Calculated properties

monoclinic PdAs$_{2}$ [C2/c, no. 15] by DFT (PBEsol) → mean distance from Pd to its 4 nearest neighbours 2.425 Å
monoclinic Sc$_{2}$Nb$_{2}$AuAg [Cm, no. 8] by DFT (PBE) → energy of formation -0.11 eV per atom
InSbTe$_{3}$, 2D form by PBE+D3(BJ) (remark: doubtful) → ionization potential 4.80 eV
Al2TeSe, sheet, two layers, parallel, Se over Al by PBE+D3(BJ) → lattice constant a 3.901 Å, mean distance to the nearest neighbour 2.549 Å, height between the outermost atoms 13.33 Å, spacing of the two layers' centres 8.312 Å
GaCBr, sheet, two layers, parallel, Br over Br by PBE+D3(BJ)+SOC → work function 5.50 eV
WSSe, 2D form, double layer, interlayer rotation 180°, Se at the W top site by PBE+D3(BJ) → lattice constant a 3.216 Å, mean distance to the nearest neighbour 2.454 Å, height between the outermost atoms 9.510 Å, spacing of the two layers' centres 6.246 Å
VTe$_{2}$, 2D form, double layer, interlayer rotation 180°, Te at the V top site by rev-vdW-DF2 (remark: doubtful) → density of states within about 0.2 eV of the Fermi level 0.314 states/eV per atom, spin polarisation near the Fermi level -18.79 %
Ga4P3As [Amm2] by AM05 (remark: doubtful: it includes the strain energy of another functional's geometry) → energy of formation -0.38 eV per atom
WS$_{2}$, 2D form, 180°-twisted bilayer, S-on-S stacking by DFT (LDA) → ionization potential 5.74 eV
FeBr$_{2}$, 2D form, bilayer, parallel stacking, Br over Br by r²SCAN+rVV10 → work function 5.25 eV
Al2SbAs [P-4m2], 4 + 4 superlattice by DFT (PBE) → density 3.890 g/cm³, mean distance to the nearest neighbour 2.583 Å, lattice constant a 4.237 Å, lattice constant c 23.84 Å, mean distance from As to its 4 nearest neighbours 2.523 Å, mean distance from Sb to its 4 nearest neighbours 2.661 Å
wurtzite AlSb [P6$_{3}$mc, no. 186] by DFT (r2SCAN) → volume 29.6 Å³ per atom [experimental value: AlSb (F-43m): volume 28.86 Å³/atom (diffraction)]
WSeTe, 2D form, bilayer, parallel stacking, Te over Se by BLYP (remark: doubtful) → ionization potential 5.13 eV
MgLaScO4 [P4/nmm], 2 + 2 superlattice by DFT (PBEsol) → mean electron mass 0.73 electron masses
monoclinic ScAlO$_{3}$ [Cm, no. 8] by DFT (PBEsol) → volume 11.1 Å³ per atom [experimental value: ScAlO3 (Pnma): volume 9.30 Å³/atom (diffraction)]
tetragonal TiSnSe$_{4}$ [I$\bar{4}$, no. 82], superlattice, 1/1 stacking by SevenNet-l3i5 (machine-learned potential) → volume 32.9 Å³ per atom
Ni by DFT (PBEsol) → lattice constant a 3.462 Å, density 9.396 g/cm³, mean distance to the nearest neighbour 2.448 Å, mean distance from Ni to its 12 nearest neighbours 2.448 Å [experimental value: a = 3.524 Å (powder, standard reference value, from (222) reflection, X-ray diffraction), density 8.9 g/cm³ (fcc, 298 K)]
Na2Mg2SbAs [Pccm], 2 + 2 superlattice by DFT (PBEsol) → density 3.240 g/cm³, mean distance to the nearest neighbour 2.868 Å, lattice constant a 7.379 Å, lattice constant b 12.73 Å, lattice constant c 6.355 Å, mean distance from As to its 9 nearest neighbours 3.023 Å
orthorhombic Ga$_{3}$AlSb$_{2}$As$_{2}$ [Pmm2, no. 25], superlattice, 2/2 stacking by PET-MAD-S 1.6 (machine-learned potential) → energy of formation -0.34 eV per atom
hexagonal V$_{3}$Mn$_{3}$Sn$_{2}$ [P$\bar{6}$m2, no. 187] by PW91 → net moment 0.44 μB per atom
NiSO, sheet by rev-vdW-DF2 (remark: doubtful) → electron affinity 5.41 eV
HfS$_{2}$, 2D form by HSE06@PBE → ionization potential 6.89 eV
TaNbW2C2N2 [Pmm2], 1 + 1 superlattice by AM05 (remark: doubtful: it includes the strain energy of another functional's geometry) → energy of formation -0.71 eV per atom
HfSSe, 2D form, bilayer, parallel stacking, S over Hf by rSCAN (remark: doubtful) → electron affinity 5.26 eV
MoSSe, 2D form by DFT (LDA) → computed band gap 1.68 eV
orthorhombic FeCoPtNi [Pmmm, no. 47] by DFT (PBE) (remark: doubtful: it includes the strain energy of another functional's geometry) → energy of formation -0.14 eV per atom
trigonal GdScO$_{3}$ [P3m1, no. 156], superlattice, 1/1 stacking by DFT (r2SCAN) → mean electron mass 1.02 electron masses
hcp Mg [P6$_{3}$/mmc, no. 194] by DFT (PBE) → volume 22.8 Å³ per atom [experimental value: volume 23.79 Å³/atom (diffraction)]
hexagonal Mn$_{3}$Fe$_{3}$SnGe [P$\bar{6}$m2, no. 187], superlattice, 1/1 stacking by DFT (PBEsol) → net moment 1.31 μB per atom
Co2AgCuSn4 [P2/m] by DFT (PBEsol) → volume 18.2 Å³ per atom
monoclinic ZrTiTa$_{2}$Si$_{3}$Ge [Pm, no. 6], superlattice, 1/1 stacking by DFT (PBE) → mean distance from Ti to its 11 nearest neighbours 2.853 Å, mean distance from Zr to its 11 nearest neighbours 2.903 Å
LiLaCdSb2 [Pmmm] by PET-OMAD-S (machine-learned potential) → volume 25.4 Å³ per atom